## Zr2TiN2 (C2/m), interstitial Ne
r2SCAN meta-GGA results
single-atom neon binding energy in the host: -4.41 eV
change in cell volume induced by one extra neon atom: 10.1 Å^3
ΔM_tot of the cell on adding one Ne atom: 0.00 μ_B

## MgIn2GeN4(010) (Pc)
r²SCAN+rVV10 results
surface energy per unit area: 1.7 J m-2

## La2Rh6P (Fm-3m), (111) surface
r2SCAN meta-GGA results
electron work function: 3.8 eV

## Li4Cu3Ni3Te2O16 (R32)
r2SCAN meta-GGA results
heat of formation: -1.3 eV per atom

## Pr7Pt3 (P6_3mc)
r2SCAN meta-GGA results
remark: 4f moments left out
magnetic moment: 0.0 μB per atom

## NaCdGeAs2 (P-1)
r2SCAN meta-GGA results
mean atomic volume: 25 Å³ per atom

## Y3GaTe2 (C2/m)
r2SCAN meta-GGA results
incompressibility: 58 GPa

## Ta4VSi3(321) (I4/mcm)
r2SCAN meta-GGA results
electron work function: 4.4 eV

## LaInO (P4/nmm)
r2SCAN meta-GGA results
ρ_calc: 6.02 g/cc
formation energy ΔE_cp relative to the most competing phases: 74 meV atom⁻¹
atomization energy per atom: 5.29 eV per atom
density of states at the Fermi energy: 0.47 per eV per atom

## NaBaGaS3 (Pnma)
an estimate of Ce³⁺'s light (r²SCAN+U ΔSCF and a learned potential's force constants) results
predicted Stokes shift ΔS of the Ce³⁺ activator: 0.27 eV
predicted full width at half maximum of each of the two Ce³⁺ emission sub-bands at 300 K: 202 meV

## NpGaGe2 (P4/mmm)
the Hubbard-I limit (on PBEsol, with multiplets scaled as the lanthanides' are) results
Hubbard-I f-ion valence: 3
Hubbard-I excitation energy for fⁿ → fⁿ⁺¹ + valence-band hole: 3.5 eV

## MgZn2Te3(132) (Imm2)
r2SCAN meta-GGA results
surface energy per unit area: 0.3 J m-2

## Er2FeCo2 (Cmce)
r2SCAN meta-GGA results
incompressibility: 94 GPa

## Pb2La4I3 (P-3m1)
optB86b-vdW results
magnetic moment: 0.0 μB per atom

## MgCdSi2As4 (I-4), interstitial H
the study of a defect in DD-RSH-CAM (with r²SCAN's lattice and size correction) results
defect acceptor level above the VBM (DD-RSH-CAM): 1.18 eV
distance of the deepest charge transition level from the closer band edge, calculated with DD-RSH-CAM: 0.76 eV
DD-RSH-CAM donor ionization energy of interstitial hydrogen (level below E_C): 0.76 eV
DD-RSH-CAM formation energy of H_i⁺ at the VBM referenced to H2 gas: 0.65 eV

## CsLaZnTe3 (Cmcm)
r2SCAN meta-GGA results
heat of formation: -1.4 eV per atom

## VMo3Sb4O4F36 (P1)
r²SCAN+rVV10 results
incompressibility: 18 GPa

## Ag2BeSnTe4 (I-4)
r2SCAN meta-GGA results
ρ_calc: 5.84 g/cc
formation energy ΔE_cp relative to the most competing phases: -4 meV atom⁻¹
atomization energy per atom: 2.98 eV per atom

## Ba8Sr8Ca8Mo7TeO48 (F-43m)
r2SCAN meta-GGA results
ρ_calc: 5.32 g/cc
formation energy ΔE_cp relative to the most competing phases: 35 meV atom⁻¹
atomization energy per atom: 5.67 eV per atom

## Co3Ga2Ge2 (R-3m)
r²SCAN+rVV10 results
shear modulus of elasticity: 81 GPa
tensile modulus: 210 GPa

## Dy2FeCo2 (Immm)
r2SCAN meta-GGA results
shear modulus of elasticity: 26 GPa
tensile modulus: 72 GPa

## Ba4Ir3O10 (P2_1/c)
r2SCAN meta-GGA results
remark: the magnetic order is undecided
magnetic moment: 0.1 μB per atom

## Fe21Al2B6(111) (Fm-3m)
RPBE results
remark: on (111), next to Al and Fe
RPBE energy barrier for N2 dissociation from the molecularly adsorbed state: 0.65 eV
RPBE energy barrier for dissociative chemisorption of N2(g): 0.39 eV
RPBE dissociative adsorption energy of N2 (adjacent fragments): -1.09 eV
transition-state energy E_TS for dissociative adsorption of N2 with the RPBE functional: 0.392 eV

## La3Pd2Tl3 (P-62m)
r²SCAN+rVV10 results
shear modulus of elasticity: 24 GPa
tensile modulus: 65 GPa

## PbZr2O2(001) (I4/mmm), slab: large
RPBE results
ΔE_N (RPBE): -1.05 eV

## Sc2Pd3Sn (P-3m1)
r2SCAN meta-GGA results
mean atomic volume: 18 Å³ per atom

## rhombohedral perovskite potassium metaniobate
HSE06 hybrid DFT results
calculated smallest direct gap: 4.62 eV

## ReIr(10-10) (P-6m2)
r2SCAN meta-GGA results
surface energy per unit area: 3.3 J m-2

## SrCa3O4 (C2/m)
HSE06 hybrid DFT results
calculated energy band gap: 5.1 eV

## Heusler Co2TiGe
r2SCAN meta-GGA results
mean atomic volume: 12 Å³ per atom

## LuRu3B2 (P6/mmm)
DFT (PBEsol) results
calculated energy band gap: 0.0 eV
observed: band gap = 0 eV (a metal, no gap)

## Cd7P10 (Fdd2)
a search for surface states (r²SCAN) results
calculated extension of empty surface states into the gap from the conduction band edge: 0.04 eV
calculated energy by which filled surface states extend into the bandgap: 0.00 eV
calculated portion of the bandgap spanned by surface states: 0.04 eV